Simulation summary

With DFT-r2SCAN, we obtain for LiCr₄N₅ (space group R3̄m) a maximum on-site magnetic moment of 2.27 μ_B, a μ_0M_s of 0.00 T, a Fermi-level spin polarization magnitude of 0.00 % and an energy advantage of parallel spin alignment over the best alternative arrangement of -68 meV per magnetic atom.
Calculations on ScZr₂N₂ (space group R3̄m) with DFT-r2SCAN (remark: the magnetic order is undecided) yield a maximum on-site magnetic moment of 0.06 μ_B, a μ_0M_s of 0.07 T and a Fermi-level spin polarization magnitude of 35 %.
Calculations on SnNbS₂ (space group R3̄m) with r2SCAN+rVV10 (remark: the magnetic order is undecided) yield a maximum on-site magnetic moment of 0.44 μ_B, a μ_0M_s of 0.06 T, a Fermi-level spin polarization magnitude of 28 % and an energy advantage of parallel spin alignment over the best alternative arrangement of 3 meV per magnetic atom.
With DFT-r2SCAN, we obtain for γ′-Ni₃Al (space group Pm3̄m) a maximum on-site magnetic moment of 0.36 μ_B, a μ_0M_s of 0.24 T, a Fermi-level spin polarization magnitude of 60 % and an energy advantage of parallel spin alignment over the best alternative arrangement of 27 meV per magnetic atom. Experiment gives it an ordered moment of 0.075 μB (cubic Cu3Au type (L1_2), for Ni, magnetisation) and a saturation moment per atom of 0.0575 μB (L12).
Calculations on Ti₂AuO (space group P6₃/mmc) with DFT-r2SCAN (remark: the magnetic order is undecided) yield a maximum on-site magnetic moment of 0.08 μ_B, a μ_0M_s of 0.05 T, a Fermi-level spin polarization magnitude of 1 % and an energy advantage of parallel spin alignment over the best alternative arrangement of 1 meV per magnetic atom.
Calculations on CaBi₃₀TcSe₄₀S₈ (space group P1) with r2SCAN+rVV10 (remark: the magnetic order is undecided) yield a maximum on-site magnetic moment of 2.01 μ_B, a μ_0M_s of 0.01 T and an energy advantage of parallel spin alignment over the best alternative arrangement of 0.0 meV per magnetic atom.
Calculations on TiMo2Al (space group Fm-3m) with DFT-r2SCAN (remark: the magnetic order is undecided) yield a maximum on-site magnetic moment of 0.26 μ_B, a μ_0M_s of 0.18 T, a Fermi-level spin polarization magnitude of 12 % and an energy advantage of parallel spin alignment over the best alternative arrangement of 1 meV per magnetic atom.
With DFT-r2SCAN, we obtain for LaFe2AsN (space group Cmcm) a maximum on-site magnetic moment of 2.60 μ_B, a μ_0M_s of 0.00 T, a Fermi-level spin polarization magnitude of 0.00 % and an energy advantage of parallel spin alignment over the best alternative arrangement of -99 meV per magnetic atom. In experiments on it, the ordered moment is 1.7 μB (for Fe, neutron powder diffraction at 300 K).
With DFT-HSE06, we obtain for Na₆VO₄(O₂)₂ (space group P2₁/m) (remark: the magnetic order is undecided) a maximum on-site magnetic moment of 0.19 μ_B, a μ_0M_s of 0.05 T and an energy advantage of parallel spin alignment over the best alternative arrangement of 0.0 meV per magnetic atom.
With DFT-r2SCAN, we obtain for Cr₂GeO₆ (space group Cmmm) (remark: the magnetic order is undecided) a maximum on-site magnetic moment of 1.82 μ_B, a μ_0M_s of 0.55 T, a Fermi-level spin polarization magnitude of 100 % and an energy advantage of parallel spin alignment over the best alternative arrangement of 0.0 meV per magnetic atom.
With r2SCAN+U, we obtain for Ni₁₇Rh₂O₂₀ (space group P1) a maximum on-site magnetic moment of 1.67 μ_B, a μ_0M_s of 0.06 T and an energy advantage of parallel spin alignment over the best alternative arrangement of -90 meV per magnetic atom.
With DFT-HSE06, we obtain for Cu₄Mg₄NiO₉ (space group C2/m) a maximum on-site magnetic moment of 1.68 μ_B and an energy advantage of parallel spin alignment over the best alternative arrangement of -74 meV per magnetic atom.
Calculations on La₈Cr₃TiRu₄O₂₄ (space group P1̄) with DFT-r2SCAN yield a maximum on-site magnetic moment of 2.33 μ_B, a μ_0M_s of 0.14 T, a Fermi-level spin polarization magnitude of 100 % and an energy advantage of parallel spin alignment over the best alternative arrangement of -17 meV per magnetic atom.
Calculations on LiGdHg₃₀Se₈S₂₄ (space group Cm) with r2SCAN+rVV10 (remark: the magnetic order is undecided) yield a maximum on-site magnetic moment of 6.96 μ_B, a μ_0M_s of 0.05 T and an energy advantage of parallel spin alignment over the best alternative arrangement of 0.0 meV per magnetic atom.
With DFT-r2SCAN, we obtain for Ga₂TiIr₃O₁₂ (space group Cmmm) a maximum on-site magnetic moment of 0.61 μ_B, a μ_0M_s of 0.00 T and a Fermi-level spin polarization magnitude of 0.00 %.
Calculations on Fe₉Si₁₂B₃O₄₀NH₈ (space group P1) with r2SCAN+U+rVV10 (remark: the magnetic order is undecided) yield a maximum on-site magnetic moment of 3.46 μ_B, a μ_0M_s of 0.41 T and an energy advantage of parallel spin alignment over the best alternative arrangement of 0.0 meV per magnetic atom.